First-principles data

The neutral Ga_{As} defect (site 1 of 5) in ordered Ga0.6Al0.4As [R3m] (40 atoms per supercell) was studied in GGA-PBEsol, where its average outward relaxation of the first-neighbor shell around the defect equals 0.027 Å and its largest host-atom relaxation distance equals 0.111 Å.
W3MoS4O4 [Cm] was studied in PBE+D3(BJ), where its ΔEf equals -1.4 eV atom⁻¹.
Ti3C2Si [P63/mmc] was studied in r²SCAN, where its mean density of states in a window of roughly ±0.4 eV centred on EF equals 0.303 states/eV per atom.
A (001)-oriented surface of B20 nickel monosilicide [P2_13] (film thickness 8.9 Å) was studied in GGA-PBE, where its electron work function equals 4.8 eV. As measured, NiSi (Pnma) has a work function of 4.82 eV.
AlGa3B2P6 [Pm] was studied in GGA-PBE, where its density ρ equals 3.506 g/cm^3, its mean nearest-neighbor separation equals 2.159 Å, its a-axis lattice constant equals 6.422 Å, its lattice constant b equals 3.637 Å, its c-axis lattice parameter equals 8.997 Å and its interaxial angle β in the conventional cell equals 91.29 °.
Within GGA-PBE, the (100) surface of WP2 [Cmc21] (9.5 Å film) is found to have a calculated band-gap energy of 0.0 eV. When bulk WP2 (Cmc21) is measured, the band gap is 0 eV (a metal, no gap).
Within revPBE, a (110)-oriented surface of CsCl-type LiAg (film thickness 13.5 Å) is found to have a mean density of states in a window of roughly ±0.2 eV centred on EF of 0.318 states/eV per atom.
A (11-20)-oriented surface of NaInSe2 [R-3m] (film thickness 4.0 Å) was studied in GGA-PBEsol, where its electron affinity equals 3.4 eV.
A (001)-oriented surface of wolframite-type indium tantalate (film thickness 10.3 Å) was studied in BLYP, where its ionisation energy equals 6.4 eV.
A (110)-oriented surface of SrCaPBr [P4/mmm] (film thickness 6.1 Å) was studied in PBEsol+D3(BJ), where its electron affinity equals 2.7 eV.
Within GGA-PBEsol, the neutral W_{Nb} defect in NbW2CN2 [C2] (pure-element reservoirs, 24-atom supercell) is found to have an E_f of 1.8 eV.
Within GGA-PBE, a (10-10)-oriented surface of InGa2Al3Sb6 [P31m] (film thickness 20.0 Å) is found to have a calculated lowest direct band-gap energy E_dir of 0.641 eV.